First-principles data

Q: What does r2SCAN+rVV10 give for C13H12Cl2O5 [No. 4]?
A: The Cl 3p electron count per atom (filled states) is 5.1 and the occupied Cl 3p band center relative to the valence band maximum is -3.04 eV.

Task: estimate the r²SCAN result for Ni3RhGe2 [No. 26].
Answer: average QTAIM atomic volume of Ni 11.2 Å³, average QTAIM atomic volume of Rh 15.3 Å³ and average QTAIM atomic volume of Ge 12.6 Å³

Task: estimate the HSE result for C15H17ClN2 [No. 2].
Answer: theoretical electronic band gap 4.42 eV

Task: estimate the r²SCAN result for MoPt12In3 [P4/mmm].
Answer: average on-site plus induced spin moment μs per Mo 0.69 μB

Task: estimate the r2SCAN+rVV10 result for TlTaOCl4 [C2].
Answer: effective mass of electrons 1.00 m₀

Task: estimate the r2SCAN+U result for Ag5Cr2Cl12 [No. 12].
Answer: Ag 4d electron count per atom (filled states) 9.8, barycentre of the filled part of the Ag 4d band referenced to the Fermi energy -2.65 eV, Cr 3d electron count per atom (filled states) 4.4, barycentre of the filled part of the Cr 3d band referenced to the Fermi energy -3.55 eV, Cl 3p electron count per atom (filled states) 5.5 and barycentre of the filled part of the Cl 3p band referenced to the Fermi energy -3.35 eV

Task: estimate the r²SCAN result for V3Sb2 [C2/m].
Answer: mean Bader charge on vanadium atoms 0.62 e and mean Bader charge on antimony atoms -0.92 e

Task: estimate the r2SCAN+rVV10 result for La6AsP2Se3 [No. 12].
Answer: absorption cross section per particle volume (C_abs/V) for a small sphere immersed in water, 400 to 700 nm 8.4 μm²/μm³ and absorption cross section per particle volume (C_abs/V) for a small sphere immersed in water, 700 to 1350 nm 23 μm²/μm³

Q: What does r²SCAN give for Sr2AuIn [No. 11]?
A: The Sr 4d partial density of states at the Fermi level per eV per Sr atom is 0.51, the Au 5d partial density of states at the Fermi level per eV per Au atom is 0.061, the In 5s partial density of states at the Fermi level per eV per In atom is 0.030 and the In 5p partial density of states at the Fermi level per eV per In atom is 1.18.

Task: estimate the r²SCAN result for Ag2Al2Se3S [No. 5].
Answer: ΔE(VB1–VB2) 0.20 eV

Task: estimate the r²SCAN result for Pd5AuP [No. 123].
Answer: real part ε1 of the complex permittivity for 633 nm light -4.7 and imaginary part of the relative permittivity at 633 nm 18

Task: estimate the r²SCAN result for WNi9Ga2 [No. 123].
Answer: theoretical electronic band gap 0.00 eV

Q: What does r2SCAN+U shifted to the HSE06 gap give for CUBICON-type Na3VP3O9N?
A: The direct optical absorption onset E_onset at 10 μm⁻¹ is 6.46 eV, the 589 nm absorption coefficient due to k-conserving transitions is 0.00 per μm and the ideal solar cell efficiency η (thickness L = 0.5 μm, direct absorption) is 0.9 %.

Q: What does r2SCAN+rVV10 give for ScSAt [No. 59]?
A: The average QTAIM atomic volume of Sc is 10.6 Å³, the average QTAIM atomic volume of S is 29.5 Å³ and the average QTAIM atomic volume of At is 52.2 Å³.

Task: estimate the r2SCAN+rVV10 result for Ba4As2Se [Fd-3m].
Answer: effective mass of electrons 0.45 m₀

Task: estimate the r2SCAN+U result for Cs2NaCrO4 [P21].
Answer: magnitude of the Cr quadrupole coupling constant 33.7 MHz and max. NQR freq. (Cr) 17.2 MHz

Task: estimate the r²SCAN result for Ce4O3N [No. 221].
Answer: atomic volume 15.9 Å³ per atom

Q: What does HSE give for VSe2F5 [P-1]?
A: The theoretical electronic band gap is 0.86 eV.

Task: estimate the r2SCAN+rVV10 result for Fr2Cd2S3 [No. 12].
Answer: electron effective mass along a direction 11° from [100] 0.22 m₀, electron effective mass along b 0.23 m₀ and effective electron mass at 11° to the ab-plane normal 0.31 m₀

Q: What does r2SCAN+rVV10 give for TlH3Cl6 [No. 160]?
A: The m* of holes parallel to the (001) plane is 5.5 m₀ and the hole eff. mass (c direction) is 4.4 m₀.

Q: What does r²SCAN give for Ca3CrN3 [P63/m]?
A: The atomic volume is 16.3 Å³ per atom.
In the lab, Ca3CrN3 (Cmcm) shows a volume of 15.72 Å³/atom (diffraction).

Task: estimate the r²SCAN result for Am4Zr3O12 [P-1].
Answer: conduction-band density-of-states effective mass 6.8 m₀, Nc at 300 K 4.5e+20 per cm³, spacing of the two lowest conduction bands in the spin channel of the CBM 0.04 eV, hole effective mass 24 m₀, valence band DOS mass 16 m₀ and 300 K effective density of valence-band states NV 1.7e+21 per cm³

Task: estimate the r2SCAN+rVV10 result for CsNaInI3 [No. 11].
Answer: occupied I 5p band center relative to the valence band maximum -1.96 eV

Q: What does r²SCAN give for YAgO2 [No. 166]?
A: The incompressibility is 116 GPa.

Q: What does r²SCAN give for Zn5Ga4Al2 [No. 12]?
A: The Zn 3d partial density of states at the Fermi level per eV per Zn atom is 0.010, the Ga 4s partial density of states at the Fermi level per eV per Ga atom is 0.095, the Ga 4p partial density of states at the Fermi level per eV per Ga atom is 0.32 and the Al 3p partial density of states at the Fermi level per eV per Al atom is 0.23.

Task: estimate the r²SCAN result for LaWMoSi2C [No. 47] (remark: metallic, and in good metals electrons carry most of the heat).
Answer: B/G ratio 1.56, speed of longitudinal sound waves 6.37 km s⁻¹, speed of sound (transverse waves) 3.75 km s⁻¹, average speed of sound 4.15 km s⁻¹, Debye temperature TD 487 K and κL,min 1.2 W m⁻¹ K⁻¹

Task: estimate the r2SCAN + spin-orbit coupling result for Sc4CoRh3 [No. 123].
Answer: m_orb(Co) for M ∥ c 0.039 μB and mL(Co) with spins along the a direction 0.039 μB

Q: What does r²SCAN give for Y2Ag2Si3 [No. 63]?
A: The mean ε2 over 800–2500 nm (interband only, no Drude term) is 23.

Task: estimate the HSE result for Li2InAlTe4 [No. 82].
Answer: theoretical electronic band gap 2.58 eV

Q: What does r²SCAN give for Y2MgIr2 [C2/c]?
A: The average QTAIM atomic volume of Y is 16.1 Å³, the average QTAIM atomic volume of Mg is 7.3 Å³ and the average QTAIM atomic volume of Ir is 33.3 Å³.

Task: estimate the r2SCAN+rVV10 result for KPbBr3 [No. 161].
Answer: atomic volume 37.3 Å³ per atom

Q: What does r2SCAN+U give for Na4FeO3 [Cc]?
A: The average QTAIM atomic volume of Na is 9.4 Å³, the average QTAIM atomic volume of Fe is 18.5 Å³ and the average QTAIM atomic volume of O is 20.6 Å³.